Calculated properties

C2F4 [P21/c], at 2 GPa by rev-vdW-DF2 => calculated band gap 5.02 eV
C3H5N3O8 [Cmc21], -1.5% biaxial strain in the (001) plane, other dimensions held by revPBE0 => calculated band gap 6.40 eV
Cd2Zn2SSe3 [P3m1] by r2SCAN0 => calculated band gap 2.92 eV
Mo4Ru6CoNi [Cm], +1.5% uniaxial strain along [001], other dimensions held by HISS => calculated band gap 0.00 eV
Li2HAsS4 [P1] by HSE => calculated band gap 3.10 eV
C20H17N3O3 [P1] by DD-RSH-CAM => calculated band gap 5.83 eV
In2ZnSnSe4 [I-42m] by AM05 => calculated band gap 0.00 eV
HfPdAgAl [F-43m] by HISS => calculated band gap 0.00 eV
Cu2TiTe3 [P21/m] by HSE06+D3(BJ) => calculated band gap 0.37 eV
Ca6Si2NF [Fm-3m] by HLE17 => calculated band gap 0.47 eV
Y3NiIn5 [P-62m] by DFT-LDA => calculated band gap 0.00 eV
OI-HfO2, +2% uniaxial strain along [100] by DD-r2SCANH => calculated band gap 6.50 eV; vs expt.: HfO2 (phase not stated): band gap 6.0 eV (gate dielectric)
IrSn2 [Fm-3m], -0.8% biaxial strain in the (001) plane by HSEsol => calculated band gap 0.00 eV; vs expt.: unstrained IrSn2 (Fm-3m): band gap 0 eV (a metal, no gap)
Sr2FeMoO6 [P4/mmm] by PBEsol+DMFT => calculated band gap 0.00 eV; vs expt.: Sr2FeMoO6 (double perovskite, P4/mmm): band gap 0 eV (metallic, no gap)
AmCl2 [P21/c] by BLYP+U => calculated band gap 2.41 eV
La5Pb4 [C2/m] by HISS => calculated band gap 0.00 eV
ZrRuOsAl [F-43m], on the lattice of ZrRuFeAl by TM => calculated band gap 0.00 eV
AgAu5In4Sb4 [P-1], at 6 GPa by GGA-PBEsol => calculated band gap 0.00 eV
SnO [Pca21] by HSE => calculated band gap 2.36 eV; vs expt.: SnO (P4/nmm): band gap 0.7 eV
hematophanite (Pb4Fe3O8Cl), at 3 GPa by GGA-PBEsol => calculated band gap 0.00 eV
Sb9Se4S2 [P-1] by r²SCAN => calculated band gap 0.00 eV
L12 Ni3Ge by MS2 => calculated band gap 0.00 eV
Zn3HgSe4 [Pmm2], Pm order by HSE => calculated band gap 1.49 eV
Sn3Br8 [P21/c] by DFT-LDA => calculated band gap 1.05 eV
Ba2AlAgO4 [P4/mmm] by r²SCAN => calculated band gap 2.18 eV
Sr2MnF6 [Cmce], on the lattice of Sr2CuF6 by GW (G0W0@r2SCAN) => calculated band gap 6.57 eV
SrAg2Sn3 [P6/mmm] by PBEsol+D3(BJ) => calculated band gap 0.00 eV
gamma-SeO2 by B1WC => calculated band gap 4.96 eV
Hf4SnSe8Te2 [P3m1] by rev-vdW-DF2 => calculated band gap 0.00 eV
CsUCuSe3 [Cmcm], +1.5% biaxial strain in the (100) plane by SOGGA11 => calculated band gap 0.00 eV
CoRu2Ag [P4/mmm] by BLYP+SOC => calculated band gap 0.00 eV
Ti2HfS4Se2 [Cm], at 2 GPa by HSE06+D3(BJ) => calculated band gap 0.58 eV